At the HSE06+D3(BJ) level, hexagonal Gd2O3 (P-3m1) ([1-100] axis strained by -4.5%, remaining dimensions unchanged) shows a total magnetic moment per atom of 2.80 μB per atom. According to DFT-PBE, orthorhombic MnOTe (Imm2) has a total magnetic moment per atom of 0.00 μB per atom. According to DFT-PBEsol, orthorhombic Zn4Fe4CO (Pmmm) has a total magnetic moment per atom of 0.97 μB per atom. According to WC, rhombohedral CoNi3 (R-3m) (uniaxial strain ∥ [0001]: -0.5%) has a total magnetic moment per atom of 0.86 μB per atom. Experiment gives unstrained CoNi3 (alloy, Fm-3m) a saturation moment per atom of 0.9625 μB (magnetic induction). According to DFT-PBE, rhombohedral CdMnTi2O6 (R3) (biaxially strained by +1.5% in the (0001) plane) has a total magnetic moment per atom of 0.50 μB per atom. At the PBEsol+U level, rhombohedral ordered NiHf0.5Ti0.5O3 (R3) shows a total magnetic moment per atom of 0.40 μB per atom. According to r2SCAN+rVV10, tetragonal Ca2Mn2N (P4/mmm) (biaxially strained by +1% in the (001) plane) has a total magnetic moment per atom of 0.00 μB per atom. According to DFT-r2SCAN, tetragonal Ca2MnNbO6 (P4/mmm) has a total magnetic moment per atom of 0.38 μB per atom. At the DFT-r2SCAN level, Al5Co2MnPtNi (Pm) (on the lattice of Fe5Co2MnPtNi) (remark: doubtful) shows a total magnetic moment per atom of 0.12 μB per atom. According to DFT (LDA), CaCu5-type YCo5 (uniaxial strain ∥ [0001]: -2.25%) (remark: doubtful: the smearing may have much effect on the result) has a total magnetic moment per atom of 1.07 μB per atom. As measured, YCo5 (P6/mmm) has a net moment of 1.4 μB/atom (at 4 K, by SQUID magnetometry, on a single crystal). At the PBEsol+U level, tetragonal MnO2 (P42nm) (biaxially strained by -1.5% in the (001) plane) shows a total magnetic moment per atom of 0.00 μB per atom. At the DFT-PBE level, CePdBi (F-43m) shows a total magnetic moment per atom of 0.33 μB per atom. At the PBEsol+U level, tetragonal Sr2RuNbO6 (P4/mmm) shows a total magnetic moment per atom of 0.07 μB per atom. According to DFT-PBE, Co3AlB2 (P6422) has a total magnetic moment per atom of 0.11 μB per atom. According to DFT-r2SCAN, rhombohedral CoFe (R-3m) has a total magnetic moment per atom of 2.25 μB per atom. Measurements on CoFe (CsCl type (B2), Pm-3m) find a saturation moment per atom of 2.35 μB (atomically ordered). According to DFT (LDA), monoclinic AgCuCr2Se4 (Cm) has a total magnetic moment per atom of 0.75 μB per atom. According to LDA (VWN), L21 Ni2MnSn has a total magnetic moment per atom of 0.99 μB per atom. When it is measured, the saturation moment per atom is 1.01 μB (Heusler, 10 K). At the DFT (LDA) level, CuScPCl (R3m) shows a total magnetic moment per atom of 0.00 μB per atom. According to PBEsol+U, rhombohedral BiFe2AlO6 (R3) has a total magnetic moment per atom of 0.00 μB per atom. According to DFT-r2SCAN, monoclinic Ni2Te3O8 (C2/c) has a total magnetic moment per atom of 0.00 μB per atom. According to PBE+U, monoclinic GdCdO2Br (P21/m) has a total magnetic moment per atom of 1.40 μB per atom. At the rSCAN level, monoclinic CdMnSe2 (Pm) shows a total magnetic moment per atom of 0.00 μB per atom. According to DFT-HSE06, hexagonal LaPrCl6 (P-6) (biaxially strained by +2.4% in the (0001) plane) has a total magnetic moment per atom of 0.25 μB per atom. At the DFT-PBEsol level, rhombohedral CaLa2FeO6 (R-3) shows a total magnetic moment per atom of 0.20 μB per atom. According to SCAN, cubic WCo2Al (Fm-3m) (opposite spins on successive (111) layers) has a total magnetic moment per atom of 0.00 μB per atom. According to r2SCAN+D3(BJ)-ATM, VNbO4 (P21) has a total magnetic moment per atom of 0.33 μB per atom. At the HSEsol level, ReSbBr (P-6m2) shows a total magnetic moment per atom of 0.49 μB per atom. According to DFT-r2SCAN, cubic Mn3GaN (Pm-3m) has a total magnetic moment per atom of 1.75 μB per atom. According to DFT-r2SCAN, orthorhombic Cr2GeO5 (Cmc21) has a total magnetic moment per atom of 0.75 μB per atom. According to rSCAN, RuRhCo2 (P3m1) (+1.5% biaxial strain in the (0001) plane) has a total magnetic moment per atom of 0.91 μB per atom. According to DFT-PBE, trigonal Sr2GeMnO6 (P-3m1) (under an applied pressure of 3 GPa) (remark: not the ground state) has a total magnetic moment per atom of 0.30 μB per atom. According to DFT-PBEsol, tetragonal TiNbCu3 (I4mm) (biaxially strained by +1% in the (001) plane) has a total magnetic moment per atom of 0.04 μB per atom.